Q: What does DFT-r2SCAN give for Rh3S8 (R-3)?
A: The C* is 4, the lightness L* is 71, the a* is 4, the CIELAB b* is 0.00, the flat-surface absorptance averaged over the solar spectrum is 59 % and the visible light transmittance of a film 200 nm thick is 0.0 %.

Q: What does DFT-r2SCAN give for NaCa$_2$SbS$_4$ (Fmm2)?
A: The net magnetization is 0.00 Bohr magnetons per atom.

Task: estimate the r2SCAN+D4 result for HgF$_2$ (mercuric fluoride) (P6$_3$mc).
Answer: net magnetization 0.00 Bohr magnetons per atom

Q: What does DD-RSH-CAM with spin-orbit coupling give for TlIn3Br4 (Pmm2)?
A: The computed minimum direct energy gap less the fundamental gap with the dielectric-dependent range-separated hybrid DD-RSH-CAM is 0.29 eV.

Task: estimate the DFT-PBEsol result for BiF3 (P63/mmc).
Answer: volume per atom 12.8 Å3/atom
Measurements on BiF3 (Fm-3m) find a volume of 12.09 Å³/atom (295 K, diffraction).

Q: What does DFT-HSE06 give for KTlTe$_2$ (R-3m)?
A: The computed band-gap energy is 0.14 eV.

Q: What does DFT-r2SCAN give for Tl$_4$GeO$_4$ (I4$_1$/a)?
A: The average electron effective mass is 0.48 m0.

Task: estimate the r2SCAN, of the electrons alone, at long wavelengths result for Cs$_2$PdCl$_4$ (cesium tetrachloropalladate(II)) (P4/mmm).
Answer: linear birefringence 0.111 and refractive index (RI) 1.615
In the lab, Cs2PdCl4 (phase not stated) shows a refractive index of 1.556 (least principal value).

Task: estimate the DFT-r2SCAN result for Rb$_2$AgCuI$_4$ (I-42m).
Answer: calculated density 4.92 g cm⁻³, decomposition energy (negative if stable) 46 meV/atom and energy of cohesion 2.62 eV/atom

Q: What does r2SCAN+rVV10 give for Li$_4$Ge$_3$Te$_6$ (C2)?
A: The calculated density is 4.92 g cm⁻³, the decomposition energy (negative if stable) is 41 meV/atom and the energy of cohesion is 3.13 eV/atom.

Task: estimate the r2SCAN+rVV10 result for GeAs2Te2 (C2/m).
Answer: calculated density 5.35 g cm⁻³, decomposition energy (negative if stable) 68 meV/atom, energy of cohesion 3.01 eV/atom and DOS at E$_F$ 0.17 per eV per atom

Q: What does r2SCAN+rVV10 give for BaSi2-type barium digermanide?
A: The min. optical phonon freq. (Γ point) is 45 cm^-1, the maximum zone-center phonon frequency with LO-TO splitting is 290 cm^-1 and the mean polar phonon frequency is 95 cm^-1.

Task: estimate the DFT-PBEsol result for BaTl$_3$Ge (I4mm).
Answer: volume per atom 29.9 Å3/atom

Task: estimate the HSE06+D3 result for CsPdBr$_3$ (Pm-3m).
Answer: calculated density 5.73 g cm⁻³

Task: estimate the DFT-r2SCAN result for Ra$_3$BaPt$_2$ (R3m).
Answer: formation energy -0.66 eV/atom

Q: What does DFT-r2SCAN give for TmHg$_6$Tl (P-6m2)?
A: The formation energy is -0.17 eV/atom.

Task: estimate the DFT-r2SCAN result for FeGaN$_2$ (I-42d).
Answer: electron DOS mass 6.09 m0, m*$_e$ along the lightest axis 2.25 m0, heaviest principal electron mass 48.32 m0, CB to CB+1 separation ΔE at the CBM k-point 0.65 eV, hole DOS mass 2.85 m0 and hole effective mass in the lightest direction 1.12 m0

Q: What does DFT-r2SCAN give for CaIn2P2 (P63/mmc)?
A: The calculated density is 4.44 g cm⁻³, the decomposition energy (negative if stable) is -69 meV/atom and the energy of cohesion is 3.51 eV/atom.

Task: estimate the AMSET (r2SCAN's bands fitted to HSE06's, with spin-orbit coupling) result for Li$_6$BeO$_4$ (Fd-3m) (temperature: 300, bands: hse06, carriers: holes, doping: 19).
Answer: inverse hole lifetime due to polar phonons in the impurity-free crystal at 300 K 27.2 per ps and Seebeck coefficient calculated with AMSET at 300 K and a hole concentration of 10¹⁹ cm⁻³ 579 uV/K

Q: What does DFT-r2SCAN give for ordered MgSn$_{0.5}$Si$_{0.5}$P$_2$ (I-4)?
A: The net magnetization is 0.00 Bohr magnetons per atom.

Task: estimate the r2SCAN+rVV10 result for RbCuTe (P6$_3$/mmc).
Answer: formation energy -0.68 eV/atom

Task: estimate the DFT-r2SCAN result for Hf$_2$CoCuSn$_2$ (P-4m2).
Answer: computed band-gap energy 0.31 eV

Task: estimate the r2SCAN+rVV10 result for HfOCl$_2$ (Immm).
Answer: volume per atom 21.5 Å3/atom

Task: estimate the DFT-PBEsol result for LiMgInSn (P4mm).
Answer: net magnetization 0.00 Bohr magnetons per atom